Calculated properties

- LiTi₃Se₆ [P3̄m1, no. 164], ε_biax = +1.2% in the (0001) plane: PBE+D3(BJ) density of states within about 0.2 eV of the Fermi energy 0.446 states/eV per atom, strain energy 2.524 meV/atom, avg. in-plane stress (+ = tension) 1.707 GPa
- K3Fe2F7 [I4/mmm]: r2SCAN meta-GGA total magnetic moment per atom 0.00 μB per atom
- Na3SbS4 [I-43m], -1% uniaxial strain along [111]: DFT (PBEsol) εs 13.2
- CsLuMn₂O₆ [P6̄m2, no. 187], under 1.5 GPa pressure: SCAN total magnetic moment per atom 0.60 μB per atom
- ordered Hg₀.₅Cd₀.₅S₀.₅Te₀.₅ [P3m1, no. 156], under uniaxial strain of +0.75% in the [112̄0] direction: DFT (PBEsol) average volume per atom 29.6 Å^3/atom
- 4H-SiC [P63mc], started as P63mc: DFT (PBE) average volume per atom 10.5 Å^3/atom [observed: SiC (R3m): volume 10.35 Å³/atom (diffraction)]
- ZrSi₃O₈ [P4̄m2, no. 115], ε_biax = +1.5% in the (001) plane: PET-OMAD-S+D3(BJ) (machine-learned potential) strain energy 2.577 meV/atom, avg. in-plane stress (+ = tension) 1.381 GPa
- GaAl2Sb2As [Imm2], +0.5% biaxial strain in the (001) plane: r2SCAN meta-GGA lattice parameter a 4.276 angstrom, lattice parameter b 12.80 angstrom, unit-cell edge length c 5.968 angstrom, density ρ 4.493 g/cc, mean nearest-neighbour (NN) spacing 2.540 angstrom, shortest Ga–X distance (X in the first shell) 2.533 angstrom
- Ga2PAs [P3m1]: GW (G₀W₀@PBE) theoretical direct band gap 1.568 eV [observed: GaP0.5As0.5 (alloy, F-43m): smallest direct gap 2.04 eV (polycrystal, 1e+17 carriers per cm³, 300 K, electroreflectance)]
- TiGe [F-43m]: HSE06 hybrid DFT (remark: doubtful: the step to a band edge, which was taken from another method's bands, may not hold here) theoretical Eg 0.68 eV
- ordered Ga₀.₇₅Al₀.₂₅N [P3m1, no. 156], ε_biax = +1% in the (0001) plane: DFT (PBEsol) strain component in the direction normal to (0001) -0.502 %
- Co₅Ni [P2/m, no. 10], ε_biax = +0.75% in the (001) plane: WC density of states within about 0.2 eV of the Fermi energy 1.097 states/eV per atom, spin polarization ratio near the Fermi energy -72.07 %, largest on-site spin moment 1.710 Bohr magnetons
- BaSnO₃ [Pm3̄m, no. 221], under 8 GPa pressure: GW (G₀W₀@PBE) theoretical direct band gap 3.348 eV [observed: BaSnO3 (cubic perovskite, Pm-3m) at ambient pressure: smallest direct gap 3.1 eV (single crystal, optical transmission)]
- zinc blende Si₀.₅Ge₀.₅: PET-OMat-S (machine-learned potential) total-energy difference E − E_P21 8.82 meV/atom
- tetragonal ZrOS [P4/nmm, no. 129], uniaxial strain ∥ [110]: -3%, transverse dimensions constant: DFT (PBE) strain energy 12.69 meV/atom, uniaxial stress (tension positive) -10.21 GPa
- δ′-LiAl₃ [Pm3̄m, no. 221], under uniaxial strain of +1.5% in the [111] direction: DFT (PBEsol) average volume per atom 16.2 Å^3/atom